Calculated properties

PBEsol gives InAlBP3 [Pmn21, No. 31] a mean electron effective mass of 0.36 electron masses.
PBEsol predicts that Ta2InAl [I-4m2, No. 119] has a volume of 17.8 Å³ per atom.
MACE-MPA-0 (machine-learned potential) gives Ag3UO4 [I4/mmm, No. 139] (remark: without LO-TO splitting) a highest zone-center phonon frequency of 489 cm⁻¹.
HSE06+D3 gives antimony sulfobromide (SbSBr) [C2/m, No. 12] (at 8 GPa) a longest distance from S to its first shell of neighbours of 2.552 Å and a change in volume of -20.75 %.
BEEF-vdW gives NiPtAg2O4 [P2/m, No. 10] (+3% uniaxial strain along [010]) (remark: without LO-TO splitting) a highest zone-center phonon frequency of 604 cm⁻¹.
r2SCAN predicts that HfNb5Pd2 [Immm, No. 71] has a density of 10.13 g/cm³, a mean distance to the nearest neighbour of 2.771 Å, a lattice constant a of 3.530 Å, a lattice constant b of 4.411 Å, a lattice constant c of 18.02 Å and a mean distance from Nb to its 14 nearest neighbours of 3.042 Å.
PBEsol gives AgCuIn2SeS3 [P1, No. 1] a shear modulus (Hill average) of 20.07 GPa, a Young's modulus (Hill average) of 54.68 GPa, a highest zone-centre vibration of the computed cell of 307.1 cm⁻¹, an energy of mixing from AgCuIn2Se4 and AgCuIn2S4 in the I-4 structure of 1.758 meV/atom, a Poisson's ratio (Hill average) of 0.362 and a longitudinal speed of sound in a polycrystal of 4.230 km/s.
LDA predicts that Pb3CdSTe3 [R3m, No. 160] has a lowest optical phonon at the zone centre (negative if imaginary) of 40.56 cm⁻¹.
PBEsol predicts that ScCdAg2 [P4mm] has a formation energy of -0.19 eV per atom.
r2SCAN-L gives TaMoAsP [Imm2, No. 44] a theoretical band gap of 0.00 eV.
GLLB-SC gives Na2BeGeSe3S [P1, No. 1] (+1.5% biaxial strain in the (001) plane, other dimensions held) a theoretical band gap of 3.62 eV.
PET-OMAD-S (machine-learned potential) predicts that ScSn2 [Cmcm, No. 63] has a bulk modulus of 68 GPa.
LDA gives BaBi2ZrO6 [R-3] a formation energy of -2.55 eV per atom.
PET-OMat-S (machine-learned potential) predicts that YVN2 [P63/mmc] (on the lattice of YNbN2) (remark: without LO-TO splitting) has a highest zone-center phonon frequency of 552 cm⁻¹.
PET-OMAD-S (machine-learned potential) predicts that MgCdSeS [Pmm2, No. 25] has a lowest optical phonon at the zone centre (negative if imaginary) of 35.97 cm⁻¹.
rVV10 gives Sn4S3SeTe4 [P3m1, No. 156] a lattice constant a of 4.003 Å, a lattice constant c of 24.62 Å, a density of 5.640 g/cm³ and a mean distance to the nearest neighbour of 2.828 Å.
r2SCAN gives Al5P4Sb [I-4, No. 82] (remark: without LO-TO splitting) a highest zone-center phonon frequency of 430 cm⁻¹.
PBEsol predicts that Y2RhSi [Amm2, No. 38] has a bulk modulus of 93 GPa.
DSH gives Zr3SSe5 [P3m1] (+2% biaxial strain in the (0001) plane) a theoretical band gap of 1.27 eV.
HSE06 predicts that MoRhNi [P63/mmc, No. 194] (on the lattice of TaRhNi) has a net magnetic moment of 0.53 μB per atom.
HSE12s predicts that V2Zn5Fe [C222, No. 21] (on the lattice of V2AlZn5) has a net magnetic moment of 1.24 μB per atom.
PBEsol+D3(BJ) gives BSe [R-3m] (at 1.5 GPa) (remark: without LO-TO splitting) a highest zone-center phonon frequency of 1069 cm⁻¹.
HISS gives Ta3Mn3Ir3Al2Tl [Imm2, No. 44] a volume of 14.5 Å³ per atom.
SevenNet-l3i5+D3(BJ) (machine-learned potential) predicts that HgZnSeTe [R3m] has a volume of 28.9 Å³ per atom.
HSE06 gives Lu3S2 [R-3m, No. 166] an elastic constant C33 of 135.3 GPa, an elastic constant C44 of 63.62 GPa, a Poisson's ratio (Hill average) of 0.223, a longitudinal speed of sound in a polycrystal of 4.163 km/s, a transverse speed of sound in a polycrystal of 2.486 km/s and an elastic Debye temperature of 290.8 K.
HSE06 predicts that SnWS2Te2 [P3m1, No. 156] has a theoretical band gap of 0.00 eV.
r2SCAN+SOC gives SrPt2Zn3 [P6/mmm, No. 191] (+1.12% shear strain between [11-20] and [1-100]) a density of states within about 0.2 eV of the Fermi level of 0.338 states/eV per atom, an energy relative to the unstrained cell of 0.302 meV/atom and a shear stress of 0.464 GPa.
PBEsol predicts that tetragonal perovskite potassium niobium oxide (-1% uniaxial strain along [001]) (remark: without LO-TO splitting) has a highest zone-center phonon frequency of 570 cm⁻¹. In the lab, unstrained KNbO3 (orthorhombic perovskite, Amm2) shows a highest zone-centre phonon of 600 cm⁻¹ (ceramic, 300 K, Raman).
r2SCAN predicts that CaPN [P21/m, No. 11] has a lowest optical phonon at the zone centre (negative if imaginary) of 119.7 cm⁻¹.
r2SCAN predicts that Cs6AgAuO2 [P-6m2, No. 187] has a formation energy of -0.77 eV per atom.
r2SCAN gives Rh2ZnAl [Fm-3m, No. 225] a lowest optical phonon at the zone centre (negative if imaginary) of 204.8 cm⁻¹.
SevenNet-l3i5 (machine-learned potential) gives Al2BP3 [P3m1, No. 156] (-1.5% biaxial strain in the (0001) plane) a volume of 17.0 Å³ per atom.